Calculations on LiNi<sub>7</sub> in Fm-3m (transition: Curie) with PBE force theorem, mean field yield a mean-field Curie temperature by the force theorem of 358 K. Calculations on cesium trifluorostannate in R3m with HSE06+D3 yield a net moment of 0.00 μB per atom. Calculations on ScCo<sub>5</sub> in Cmmm with r²SCAN yield a largest atomic moment of 1.88 μB, a magnetisation of 1.18 T, a size of the spin polarisation at Fermi level of 57 % and a lead of parallel spins over the best other order of 160 meV per magnetic atom. Calculations on AgMnF3 in Cmcm (start: HSE06) with DFT (HSE06) yield a band gap of the HSE06 run from which G0W0 starts of 2.69 eV. With r2SCAN+U, we obtain for RbNiPO<sub>4</sub> in Pna2<sub>1</sub> a density of 3.80 g/cm³ and an energy above competing phases of 39 meV/atom. Calculations on LaPt<sub>5</sub> in P6/mmm with r²SCAN yield a shear modulus of 77 GPa and a Young's modulus of 203 GPa. Calculations on (S<sub>4</sub>)(BBr<sub>4</sub>)<sub>2</sub> in P-1 with r2SCAN+rVV10 yield a density of 3.42 g/cm³, an energy above competing phases of 34 meV/atom and a cohesive energy of 2.92 eV/atom. Calculations on ordered ZnTe<sub>0.75</sub>S<sub>0.25</sub> in P-43m with r2SCAN+rVV10 (remark: without LO-TO splitting) yield a top optical phonon of 262 cm⁻¹. With r²SCAN, we obtain for strontium digermanide in Cmmm a volume of 25.7 Å³ per atom. Experimentally, SrGe2 (P-3m1) has a volume of 25.11 Å³/atom (diffraction). With HSE06, we obtain for AcPO4 in P6222 a theoretical least direct gap of 6.68 eV. With r²SCAN, we obtain for CaYRh<sub>4</sub>Ge<sub>4</sub> in P4/mmm a bulk modulus of 128 GPa. Calculations on KNiCoSe<sub>2</sub> in C222 (double counting: fixed, kelvin: 600) with PBEsol+DMFT at 600 K with a fixed double counting, paramagnetic yield a paramagnet's gap by DMFT of 0.0 eV, a mass enhancement by DMFT of 2.9, an electronic heat capacity coefficient γ by DMFT, per formula unit of 50.8 mJ/(mol K²), a paramagnet's largest lasting local moment along one axis by DMFT of 1.5 μB and a largest instantaneous local moment along one axis by DMFT of 1.87 μB. With r²SCAN, we obtain for LaSc(BO<sub>3</sub>)<sub>2</sub> in C2 an energy of formation of -3.26 eV per atom. With HSE06, we obtain for NaTlTaF7 in Cmcm a theoretical band gap of 6.35 eV. Calculations on sodium hexathiohypodiphosphate in C2/m with r2SCANh yield a theoretical least direct gap of 4.03 eV and a density of 2.11 g/cm³. With PBE, we obtain for Zr2Co4AlSn in P4/mmm an energy of formation of -0.45 eV per atom. With r²SCAN, we obtain for GaTaO4 in Pnc2 a net moment of 0.00 μB per atom. With r2SCAN+rVV10, we obtain for HfVF<sub>8</sub> in Cmmm a largest atomic moment of 0.76 μB, a magnetisation of 0.00 T and a lead of parallel spins over the best other order of -2 meV per magnetic atom. Calculations on CaMnF<sub>5</sub> in Immm with r2SCAN+U (remark: the magnetic order is undecided) yield a net moment of 0.57 μB per atom. With r2SCAN+rVV10, we obtain for CsCeCuS<sub>3</sub> in Cmcm an energy of formation of -1.63 eV per atom. With PBEsol, fully quasi-harmonic, we obtain for KCu<sub>4</sub>Se<sub>4</sub> in Cmmm a mean linear thermal expansion at 300 K in the full quasi-harmonic approximation by PBEsol of 30.6 10⁻⁶/K. With HSEsol, we obtain for NaBaBi in P-62m an energy of formation of -0.93 eV per atom. Calculations on Na3Ni2OsO6 in C2/m with r²SCAN yield a volume of 10.5 Å³ per atom. Calculations on LiBe<sub>3</sub>BO<sub>5</sub> in P1 with r²SCAN yield a net moment of 0.00 μB per atom.